{"formula": "EuB6", "sg": "No. 221", "xc": "LDA", "formation energy [eV/atom]": -0.5}
{"formula": "Th3Si2", "sg": "P4/mbm", "measured": "formation enthalpy -284.9 kJ/mol (tetragonal, 298 K)", "xc": "r2SCAN", "formation energy [eV/atom]": -0.7}
{"formula": "Ba3InS4Cl", "sg": "No. 140", "xc": "LAK", "formation energy [eV/atom]": -2.1}
{"formula": "UB4", "sg": "No. 127", "measured": "formation enthalpy -245.7 kJ/mol, or -0.5093 eV/atom (298 K)", "xc": "r2SCAN+rVV10", "formation energy [eV/atom]": -0.6}
{"formula": "CsGeI3", "sg": "R3m", "xc": "r2SCAN0", "formation energy [eV/atom]": -1.0}
{"formula": "Ca4GdO(BO3)3", "sg": "No. 8", "xc": "r2SCAN", "formation energy [eV/atom]": -3.2}
{"formula": "C15 LaIr2", "xc": "LAK", "formation energy [eV/atom]": -0.8}
{"formula": "B19 TiPd", "sg": "No. 51", "xc": "r2SCAN+D3", "formation energy [eV/atom]": -0.6}
{"formula": "Li2SiO3", "sg": "No. 36", "measured": "formation enthalpy -1649.5 kJ/mol (single crystal, 298.15 K)", "xc": "optB86b-vdW", "formation energy [eV/atom]": -2.7}
{"formula": "Ce3Al", "sg": "No. 194", "measured": "formation enthalpy -22 kcal/mol, or -0.239 eV/atom (298 K)", "xc": "r2SCAN+D3", "formation energy [eV/atom]": -0.2}
{"formula": "delta-Y2S3", "sg": "No. 11", "measured": "formation enthalpy -1180 kJ/mol (298 K)", "xc": "LAK", "formation energy [eV/atom]": -2.4}
{"formula": "TmAu3", "sg": "No. 59", "xc": "SCAN", "formation energy [eV/atom]": -0.9}
{"formula": "Cs3Sb2Br9", "sg": "No. 164", "xc": "AM05", "formation energy [eV/atom]": -1.2}
{"formula": "zinc-blende HgSe", "measured": "formation enthalpy -43.3 kJ/mol", "xc": "r2SCANh", "formation energy [eV/atom]": -0.3}
{"formula": "HoMnO3", "sg": "P63cm", "xc": "r2SCAN0", "formation energy [eV/atom]": -3.1}
{"formula": "calcite-type FeCO3", "measured": "formation enthalpy -737 kJ/mol (siderite, 298 K)", "xc": "PET-OMATPES (a learned potential that was trained on r2SCAN), at its own relaxed structure and not DFT's", "formation energy [eV/atom]": -1.4}
{"formula": "CaI2", "sg": "P-3m1", "measured": "formation enthalpy -533 kJ/mol, or -1.84 eV/atom (298 K)", "xc": "B3LYP", "remark": "it relaxed far from the starting structure", "formation energy [eV/atom]": -1.9}
{"formula": "monoclinic GeP", "measured": "formation enthalpy -24.37 kJ/mol (298 K, dissociation pressure)", "xc": "MS2", "formation energy [eV/atom]": 0.0}
{"formula": "alpha-Mg2SiO4", "measured": "formation enthalpy -2178.5 kJ/mol (forsterite, 298 K)", "xc": "rVV10", "formation energy [eV/atom]": -3.0}
{"formula": "strontianite (SrCO3)", "sg": "Pnma", "case": "on the r2SCAN structure", "measured": "formation enthalpy -1220.1 kJ/mol, or -2.5291 eV/atom (298 K)", "xc": "RPA", "formation energy [eV/atom]": -2.5}
{"formula": "InTe", "sg": "No. 225", "measured": "InTe (I4/mcm): formation enthalpy -17.2 kcal/mol (298 K)", "xc": "revTPSS", "formation energy [eV/atom]": -0.3}
{"formula": "ferrosilite (FeSiO3)", "sg": "No. 61", "measured": "formation enthalpy -2388.2 kJ/mol for Fe2Si2O6 (ferrosilite, 298 K)", "xc": "r2SCANh", "formation energy [eV/atom]": -2.4}
{"formula": "GdFeO3-type BaZrS3", "xc": "HSE06", "formation energy [eV/atom]": -2.0}
{"formula": "CsSbSe2", "sg": "No. 14", "xc": "PBE", "formation energy [eV/atom]": -0.7}
{"formula": "ZnCo2O4", "sg": "No. 227", "xc": "PBE", "formation energy [eV/atom]": -1.2}
{"formula": "Pd2ZrGa", "sg": "No. 225", "xc": "RPBE", "formation energy [eV/atom]": -0.7}
{"formula": "BaZnF4", "sg": "No. 36", "xc": "PBE+D3", "formation energy [eV/atom]": -3.1}
{"formula": "orthorhombic LaGaO3", "sg": "No. 62", "xc": "optB86b-vdW", "formation energy [eV/atom]": -2.9}
{"formula": "YB6", "sg": "Pm-3m", "xc": "HSEsol", "formation energy [eV/atom]": -0.4}
{"formula": "Mn2ZnAs2", "sg": "No. 164", "xc": "optB88-vdW", "formation energy [eV/atom]": 0.0}
{"formula": "SmPd2Al3", "sg": "No. 191", "xc": "r2SCAN", "formation energy [eV/atom]": -0.9}
{"formula": "NaSb", "sg": "No. 14", "measured": "formation enthalpy -66.2 kJ/mol, or -0.343 eV/atom", "xc": "r2SCAN+D3", "formation energy [eV/atom]": -0.5}